Computed values

SevenNet-l3i5 (machine-learned potential) run on Al₂CuNaO₄ in P6̄m2, no. 187 finished: lowest Γ-point phonon frequency excluding acoustic modes (imaginary reported as negative) = -117.1 cm^-1
DFT-LDA run on Ta2ZnPb in Pmmm finished: theoretical band-gap energy = 0.00 eV
GGA-PBEsol run on Cu2S in Pn-3m, +3% biaxial strain in the (001) plane finished: theoretical lowest direct band-gap energy E_dir = 0.946 eV; vs experiment: Cu2S (monoclinic low chalcocite, P21/c): smallest direct gap = 1.28 eV (nanostructure, film, UV-visible reflectance)
r2SCAN meta-GGA run on titanium orthosilicate in P2, no. 3, -1.5% biaxial strain in the (001) plane (remark: doubtful) finished: reciprocal of the direction-averaged inverse hole effective mass = 2.377 m₀
GGA-PBE run on Ta₄GeAlC₂ in P6̄m2, no. 187 finished: density of states within about 0.2 eV of the Fermi energy = 0.390 states/eV per atom
GGA-PBE run on VNbTaN₃ in P3m1, no. 156, -1.5% uniaxial strain along [0001] finished: density of states within about 0.2 eV of the Fermi energy = 0.144 states/eV per atom
GGA-PBEsol run on Au₃Cl₂Br in I4/mmm, no. 139 (remark: without LO-TO splitting) finished: top zone-centre optical mode = 192 cm^-1
GGA-PBEsol run on GeSb₂SeTe₃ in Imm2, no. 44 finished: cell volume per atom = 30.1 Å³/atom
DFT-LDA run on zinc oxide, +1.5% uniaxial strain along [0001] finished: ΔE vs. the undeformed cell = 1.157 meV atom⁻¹, stress along the uniaxial loading direction (positive for tension) = 2.266 GPa
GGA-PBEsol run on theta-tantalum nitride in P6̄m2, no. 187 finished: lowest Γ-point phonon frequency excluding acoustic modes (imaginary reported as negative) = 532.5 cm^-1
r2SCAN meta-GGA run on zinc indium telluride, free-standing 2D crystal (remark: doubtful) finished: electron work function = 5.98 eV
GGA-PBEsol run on Ti₃Hf₂N₅ in Immm, no. 71, +3% biaxial strain in the (010) plane (remark: doubtful) finished: ΔE vs. the undeformed cell = 34.58 meV atom⁻¹
r2SCAN meta-GGA run on AlB₃N₄ in C2/m, no. 12 (remark: doubtful: it includes the strain energy of another functional's geometry) finished: formation energy from the elements = -1.06 eV atom⁻¹
GGA-PBEsol run on AlInSb₂ in P3m1, no. 156 finished: lattice parameter a = 4.487 Å, unit cell dimension c = 21.94 Å, theoretical density = 5.017 g/cm^3, average nearest-neighbour interatomic distance = 2.713 Å, shortest In nearest-neighbor distance = 2.782 Å
optB88-vdW run on ReMo₃Se₈ in Pmm2, no. 25 finished: cell volume per atom = 21.3 Å³/atom
GGA-PBEsol run on chromium tantalate in I4₁md, no. 109 finished: lattice parameter a = 6.577 Å, unit cell dimension c = 5.969 Å, theoretical density = 7.639 g/cm^3, average nearest-neighbour interatomic distance = 1.943 Å, minimum distance from Cr to its nearest neighbors = 1.958 Å, maximum distance from Cr to its first-shell neighbors = 2.013 Å
GGA-PBE run on Zn₂SSe in P4̄m2, no. 115 finished: arithmetic mean of the Voigt and Reuss shear moduli = 30.07 GPa, Young's modulus (Voigt–Reuss–Hill average) = 77.88 GPa, single-crystal elastic constant C11 = 111.4 GPa, single-crystal elastic constant C12 = 28.14 GPa, single-crystal elastic constant C13 = 50.78 GPa
GGA-PBEsol run on GaInO₃ in R3̄, no. 148, at 8 GPa finished: volumetric strain = -3.845 %
GGA-PBE run on yttrium scandate in P6₃/mmc, no. 194, +3% biaxial strain in the (0001) plane, other dimensions held finished: electron band mass = 1.00 m₀
PW91 run on WNaK₂F₆ in Fm3̄m, no. 225 finished: theoretical band-gap energy = 0.00 eV
PBE+U run on FeNiTlF₆ in C2/c, no. 15 finished: cell volume per atom = 15.8 Å³/atom
PET-OMAD-S (machine-learned potential) run on AgAuMg₂ in Fm3̄m, no. 225, +3% biaxial strain in the (111) plane finished: ΔE vs. the undeformed cell = 15.20 meV atom⁻¹, average in-plane stress (σ_xx + σ_yy)/2 (tensile > 0) = 4.431 GPa
GGA-PBE run on Sn₂Cu₃Ni₃ in R3̄m, no. 166, at 2.5 GPa finished: density of states within about 0.2 eV of the Fermi energy = 0.426 states/eV per atom
GGA-PBE run on MnVO4 in Cmmm finished: cell volume per atom = 9.8 Å³/atom